PbZnTe2 (R-3m) (at 1 GPa) was studied in r2SCAN, where its a-axis lattice constant equals 4.266 Å, its unit-cell parameter c equals 21.50 Å, its crystallographic density Dx equals 7.758 g/cm^3, its average nearest-neighbor distance ⟨dNN⟩ equals 2.975 Å, its shortest Te nearest-neighbour distance equals 2.896 Å and its distance from tellurium to the furthest atom in its first coordination sphere equals 3.211 Å.

In2Te5(II) (C2/c) was studied in rVV10, where its a-axis lattice constant equals 16.76 Å, its length of lattice vector b equals 4.421 Å, its unit-cell parameter c equals 41.30 Å, its crystallographic density Dx equals 5.740 g/cm^3, its average nearest-neighbor distance ⟨dNN⟩ equals 2.873 Å and its conventional unit-cell parameter β equals 100.1 deg. Measurements on it find a = 16.66, b = 4.36, c = 41.34 Å (on the paper's own axes).

Within PBEsol, intermetallic TaCo4Au (F-43m, #216) (non-spin-polarized) is found to have an a-axis lattice constant of 6.609 Å, a crystallographic density Dx of 14.12 g/cm^3 and an average nearest-neighbor distance ⟨dNN⟩ of 2.467 Å.

PbSnMgTe3 (lead tin magnesium telluride) (Imm2, #44) (+3% biaxial strain parallel to (100)) was studied in HSE06, where its a-axis lattice constant equals 4.342 Å, its length of lattice vector b equals 6.533 Å, its unit-cell parameter c equals 13.70 Å, its crystallographic density Dx equals 6.265 g/cm^3, its average nearest-neighbor distance ⟨dNN⟩ equals 3.050 Å and its shortest Sn nearest-neighbour distance equals 3.066 Å.

Within r²SCAN+D3(BJ), Hf2Zr2NbS10 (hafnium zirconium niobium sulfide) (P3m1, #156) is found to have an a-axis lattice constant of 3.593 Å, a unit-cell parameter c of 29.24 Å, a crystallographic density Dx of 4.841 g/cm^3, an average nearest-neighbor distance ⟨dNN⟩ of 2.533 Å, a shortest Zr nearest-neighbour distance of 2.546 Å and a distance from zirconium to the furthest atom in its first coordination sphere of 2.547 Å.

K2NaYCl6 (potassium sodium yttrium chloride) (R-3, #148) (-3% biaxial strain parallel to (0001)) was studied in HSE06, where its a-axis lattice constant equals 7.291 Å, its unit-cell parameter c equals 18.85 Å, its crystallographic density Dx equals 2.312 g/cm^3, its average nearest-neighbor distance ⟨dNN⟩ equals 2.731 Å, its shortest Na nearest-neighbour distance equals 2.762 Å and its distance from sodium to the furthest atom in its first coordination sphere equals 2.762 Å.

intermetallic HfTa3Mo4 (P4/mmm, #123) was studied in r2SCAN, where its a-axis lattice constant equals 4.577 Å, its unit-cell parameter c equals 6.491 Å, its crystallographic density Dx equals 13.49 g/cm^3 and its average nearest-neighbor distance ⟨dNN⟩ equals 2.797 Å.

intermetallic Ag7Ni2 (I4/mmm, #139) (input structure in space group I4/mmm) was studied in r2SCAN, where its a-axis lattice constant equals 2.857 Å, its unit-cell parameter c equals 34.62 Å, its crystallographic density Dx equals 10.25 g/cm^3, its average nearest-neighbor distance ⟨dNN⟩ equals 2.718 Å and its minimum pair distance r_min around Ag sites equals 2.649 Å.

Within r²SCAN+D3(BJ), S (P21/c) (at 8 GPa) is found to have an a-axis lattice constant of 9.010 Å, a length of lattice vector b of 7.291 Å, a unit-cell parameter c of 8.190 Å, a crystallographic density Dx of 2.867 g/cm^3, an average nearest-neighbor distance ⟨dNN⟩ of 1.998 Å and a shortest S nearest-neighbour distance of 1.972 Å. Experimentally, S (P21/c) has a = 9.68, b = 7.641, c = 9.409 Å (163 K, X-ray structure analysis, on the paper's own axes). Experimentally, S (monoclinic, P21/c) at ambient pressure has a density of 2 g/cm³ (298 K).

PtSeS (P2/m, #10) (ordered, space group P2/m, 67% unlike pairs) was studied in HSE06+D3, where its a-axis lattice constant equals 6.239 Å, its length of lattice vector b equals 3.602 Å, its unit-cell parameter c equals 11.14 Å, its crystallographic density Dx equals 8.251 g/cm^3, its average nearest-neighbor distance ⟨dNN⟩ equals 2.408 Å and its conventional unit-cell parameter β equals 100.2 deg.

Within r2SCAN, RbYCl2Br2 (R3m) is found to have an a-axis lattice constant of 5.096 Å, a unit-cell parameter c of 25.75 Å, a crystallographic density Dx of 3.486 g/cm^3 and an average nearest-neighbor distance ⟨dNN⟩ of 2.884 Å.

Al2SSe2 (I4_1md, #109) (uniaxial [110] strain of -3.6%) was studied in HSE06, where its a-axis lattice constant equals 6.946 Å, its unit-cell parameter c equals 11.30 Å, its crystallographic density Dx equals 2.980 g/cm^3, its average nearest-neighbor distance ⟨dNN⟩ equals 2.285 Å, its shortest S nearest-neighbour distance equals 2.200 Å and its distance from sulfur to the furthest atom in its first coordination sphere equals 2.200 Å.